{"compound": "Ti3Tl2B4", "space_group": "R-3m, rhombohedral", "method": "r²SCAN", "atomic volume [Å³ per atom]": 12.9}
{"compound": "RbAlSi", "space_group": "P4/nmm", "method": "r²SCAN", "atomic volume [Å³ per atom]": 27.1}
{"compound": "Li7GaNb2O10", "space_group": "P-1, triclinic", "method": "r²SCAN", "atomic volume [Å³ per atom]": 9.1}
{"compound": "LiBaAl3N4", "space_group": "Cm, monoclinic", "method": "r²SCAN+rVV10", "atomic volume [Å³ per atom]": 11.9}
{"compound": "half-Heusler ScAuSn", "space_group": "F-43m, cubic", "method": "PBEsol", "atomic volume [Å³ per atom]": 22.1, "expt.": "volume = 22.04 Å³/atom (diffraction)"}
{"compound": "Sn(SO4)F2", "space_group": "P21/c", "method": "r²SCAN", "atomic volume [Å³ per atom]": 12.6}
{"compound": "V5MnBeSi", "space_group": "Pmm2", "method": "r²SCAN", "atomic volume [Å³ per atom]": 12.3}
{"compound": "Li2Zn5RuMo16O56", "space_group": "P1, triclinic", "method": "r²SCAN", "atomic volume [Å³ per atom]": 18.0}
{"compound": "NbOF3", "space_group": "Cmcm, orthorhombic", "method": "r²SCAN+rVV10", "atomic volume [Å³ per atom]": 12.8}
{"compound": "TaPO5", "space_group": "P-4m2, tetragonal", "method": "r²SCAN", "atomic volume [Å³ per atom]": 14.0, "expt.": "TaPO5 (P21/c): volume = 14.08 Å³/atom (diffraction)"}
{"compound": "As2O5", "space_group": "C2/c, monoclinic", "method": "r²SCAN", "atomic volume [Å³ per atom]": 11.4, "expt.": "As2O5 (P212121): volume = 12.07 Å³/atom (diffraction)"}
{"compound": "Ta2WAu", "space_group": "P4/nmm, tetragonal", "method": "r²SCAN", "atomic volume [Å³ per atom]": 17.2}